DFT results

Task: estimate the SCAN0 result for Rb4SiCN4 [C2/m] (cell parameters taken from K4SiCN4).
Answer: calculated band gap 3.58 eV

Task: estimate the r2SCAN result for MgCd2ZnTe4 [I-4].
Answer: lattice constant a 6.422 Å, lattice constant c 12.84 Å, density 5.175 g/cm³ and mean distance to the nearest neighbour 2.721 Å

Q: What does BEEF-vdW give for Nb2CoIr [P4/mmm]?
A: The density of states within about 0.4 eV of the Fermi level is 1.031 states/eV per atom, the highest zone-centre vibration of the computed cell is 258.6 cm⁻¹ and the energy of mixing from NbIr and NbCo in the P4/mmm structure is 4.785 meV/atom.

Q: What does r²SCAN-L give for Nb5Mn [Cmmm]?
A: The volume is 16.9 Å³/atom.

Task: estimate the PBEsol result for Ba2SeTe [R-3m] (on the lattice of Pb2SeTe).
Answer: calculated smallest direct gap 1.139 eV

Task: estimate the PET-MAD-S 1.6 (machine-learned potential) result for LiRhF4 [Cmmm] (uniaxial [010] strain of +1.2%) (remark: without LO-TO splitting).
Answer: top optical phonon 561 cm-1

Q: What does TASK give for SiBiTe3 [P-31m]?
A: The mean electron mass is 0.34 m_e.

Q: What does r2SCAN give for PtSiS [Pca21] (external pressure of 15 GPa)?
A: The longest distance from S to its first shell of neighbours is 2.420 Å and the change in volume is -7.560 %.

Task: estimate the optB88-vdW result for rhombohedral BaBiO3 [R-3].
Answer: volume 17.4 Å³/atom
When it is measured, the volume is 16.52 Å³/atom (diffraction).

Task: estimate the r²SCAN+SOC result for A15 V3Pt (uniaxial [110] strain of -1.5%).
Answer: calculated band gap 0.00 eV
In the lab, unstrained V3Pt (A15, Pm-3n) shows a band gap of 0 eV (a metal, no gap).

Task: estimate the PBEsol result for AgCuSc2S4 [I-42m] (remark: without LO-TO splitting).
Answer: top optical phonon 348 cm-1

Task: estimate the rVV10 result for Tl4ICl3 [Cm].
Answer: hole mass (harmonic mean over directions) 0.483 m_e, shear modulus (Hill average) 6.20 GPa, Young's modulus (Hill average) 16.87 GPa, highest zone-centre vibration of the computed cell 128.4 cm⁻¹, energy of mixing from TlI and TlCl in the Cmcm structure 31.27 meV/atom and Poisson's ratio (Hill average) 0.361